Calculated properties

- α′-CoFe: PBEsol density of states within about 0.2 eV of the Fermi level 0.826 states/eV per atom, mean Fermi velocity 3.617 10⁵ m/s, spin polarisation near the Fermi level -62.22 %, shear modulus (Hill average) 98.72 GPa, Young's modulus (Hill average) 256.9 GPa, elastic constant C11 290.5 GPa
- TiTaMo4 (P2/m): LDA volume 15 Å³/atom
- Li3SbTe3S (R3m): r2SCAN+SOC calculated band gap 0.6 eV
- rhombohedral Ni2As2S3Se3 (R3, rhombohedral): LDA density of states within about 0.2 eV of the Fermi level 0.696 states/eV per atom
- trigonal GaAlN2 (P3m1, trigonal), P3m1 configuration, 17% heteroatomic pairs: PBEsol volume 11 Å³/atom
- tetragonal CuLaScO4 (I4mm, tetragonal): CHGNet 0.3.0 (machine-learned potential) (remark: without LO-TO splitting) highest zone-center phonon frequency 752 cm-1
- orthorhombic Ru11Rh (Amm2, orthorhombic), (010) in-plane biaxial strain of +1.2%: r²SCAN volume 14 Å³/atom
- monoclinic Nb2WMo (P2/m, monoclinic), ε_biax = -3.6% in the (100) plane, all other strains zero: PBE density of states within about 0.2 eV of the Fermi level 0.544 states/eV per atom, mean Fermi velocity 7.255 10⁵ m/s
- cubic LaSnAlTiO6 (F-43m, cubic), -1% [111] uniaxial strain: PBE lattice constant a 7.740 Å, density 6.138 g/cm³
- orthorhombic SnGeSi4 (C222_1, orthorhombic): GFN1-xTB (tight binding) volume 24 Å³/atom
- Zn3P2 (Ia-3): PBE (remark: doubtful: the gap is so narrow that the bands may be inverted) mean electron effective mass 0.14 m_e
- tetragonal Cs3TaO8 (I-42m, tetragonal), (110) in-plane biaxial strain of +3%: PET-OMat-S (machine-learned potential) energy relative to the unstrained cell 3.297 meV/atom, mean in-plane stress, positive in tension 0.845 GPa
- rhombohedral CaTiO3 (R3m, rhombohedral): PBE mean electron effective mass 1.13 m_e
- Mg2SiO4 (Fd-3m): PBE (remark: without LO-TO splitting) highest zone-center phonon frequency 794 cm-1; vs experimental value: highest zone-centre phonon 834 cm⁻¹ (Raman)
- monoclinic Y2HfTiO7 (Cm, monoclinic), ε_biax = -3% in the (010) plane, all other strains zero: LDA+U hole mass (harmonic mean over directions) 1.436 m_e
- rhombohedral Mn3CoSi4 (R3, rhombohedral), -3% [0001] uniaxial strain: PBE density of states within about 0.2 eV of the Fermi level 0.607 states/eV per atom, spin polarisation near the Fermi level -19.27 %, largest spin moment on one atom 0.662 μB, uniaxial stress, positive in tension -10.74 GPa
- tetragonal CaMnBi2 (P4/nmm, tetragonal): PW91 (remark: not the ground state) net magnetic moment 0.9 μB/atom
- hexagonal GdZnTl (P6_3/mmc, hexagonal): PBE (remark: doubtful) density of states within about 0.2 eV of the Fermi level 0.545 states/eV per atom, spin polarisation near the Fermi level -29.46 %
- BiSbTe3, 2D slab: LDA (remark: doubtful: it includes the strain energy of another functional's geometry) formation energy -0.1 eV/atom
- rhombohedral Zr2FeCu3 (R-3m, rhombohedral): EAM (force field) bulk modulus 147 GPa
- TiSiC2 (P63mc): MACE-MPA-0 (machine-learned potential) volume 12 Å³/atom
- orthorhombic RbThCuS3 (Cmcm, orthorhombic): PBEsol shear modulus (Hill average) 17.62 GPa, Young's modulus (Hill average) 45.15 GPa, Poisson's ratio (Hill average) 0.282, longitudinal speed of sound in a polycrystal 3.342 km/s, transverse speed of sound in a polycrystal 1.843 km/s
- tetragonal LaAlO3 (I4/mcm, tetragonal), +3% [110]/[001] shear strain: r²SCAN calculated smallest direct gap 4.212 eV; vs experimental value: unstrained LaAlO3 (perovskite, R-3c): band gap 5.6 eV
- Al3InN4 (Pm-3m), at 3 GPa: PBE mean electron effective mass 0.36 m_e